Simulation summary

Ga2 O8 V3 in C2/c by r²SCAN+U => volume 10.8 Å³ per atom
As2 Cu3 Sr1 in C2/m by DFT (r2SCAN) => volume 17.9 Å³ per atom
Cu2 O2 S2 Sr2 Zn1 in I4/mmm by r²SCAN+rVV10 => volume 15.5 Å³ per atom
anti-ThCr2Si2-type Er<sub>2</sub>BiO<sub>2</sub> by DFT (r2SCAN) => volume 19.5 Å³ per atom
Ge1 Y2 in P-62m by DFT-PBEsol => volume 24.7 Å³ per atom
Au2 Ba1 S2 in I4<sub>1</sub>/amd by hybrid DFT (HSE06) => volume 27.4 Å³ per atom; vs experimental value: volume 26.10 Å³/atom (293 K, diffraction)
Mn2Te3O8 in C2/c by DFT (r2SCAN) => volume 15.7 Å³ per atom; vs experimental value: volume 15.67 Å³/atom (diffraction)
Ba3 O7 Ti2 in I4/mmm by DFT (r2SCAN) => volume 14.3 Å³ per atom